Q: What does DFT-PBE give for MgSn4S3Se2 in Cm?
A: The average distance from the Sn site to its first coordination shell is 2.973 Å.

Q: What does DFT-PBE give for beta-Ge3N4 in P63/m (remark: doubtful)?
A: The ΔHf is 0.01 eV atom⁻¹.
In the lab, Ge3N4 (phase not stated) shows a formation enthalpy of -15.1 kcal/mol (298 K).

Q: What does rigid-ion Morse (force field) give for cubic perovskite BaGeO3 in Pm-3m (pressurized to 4 GPa)?
A: The average volume per atom is 11.8 Å3/atom.

Q: What does DFT-PBE give for Mg2N2Zn in P-3m1?
A: The calculated lowest direct band-gap energy E_dir is 0.694 eV.

Q: What does GFN1-xTB (tight binding) give for GeSi2N4 in Pm (+2.4% biaxial strain in the (001) plane)?
A: The me* is 0.81 m₀.

Q: What does HSE06@PBE give for CaYGaO4 in I4mm?
A: The calculated bandgap energy is 5.59 eV.

Q: What does PW91 give for Al2GaP3 in Imm2 (fixed GaAl2As3 cell)?
A: The calculated bandgap energy is 1.74 eV.

Task: estimate the RPBE result for Ag2NiPd in Pmmm (under biaxial strain of -0.8% in the (010) plane).
Answer: highest spin magnetic moment among all atomic sites 0.461 μB, strain energy per atom 0.678 meV atom⁻¹ and mean in-plane normal stress in the tension-positive convention -0.848 GPa

Task: estimate the DFT-r2SCAN result for O4VW in Cmmm.
Answer: near-Fermi-level density of states (DOS, window half-width ≈ 0.2 eV) 0.281 states/eV per atom, spin polarization near the Fermi level 74.46 % and highest spin magnetic moment among all atomic sites 1.760 μB

Task: estimate the Tersoff (force field) result for Ge3Si in C2/m (under biaxial strain of -1.6% in the (100) plane).
Answer: strain energy per atom 6.951 meV atom⁻¹ and mean in-plane normal stress in the tension-positive convention -3.244 GPa

Q: What does LAK give for cubic CNb (under biaxial strain of +2.25% in the (001) plane)?
A: The average volume per atom is 11.9 Å3/atom.
When unstrained CNb (Fm-3m) is measured, the volume is 11.16 Å³/atom (diffraction).

Task: estimate the PET-MAD-S 1.6 (machine-learned potential) result for Ni2NH in P-4m2.
Answer: average volume per atom 8.4 Å3/atom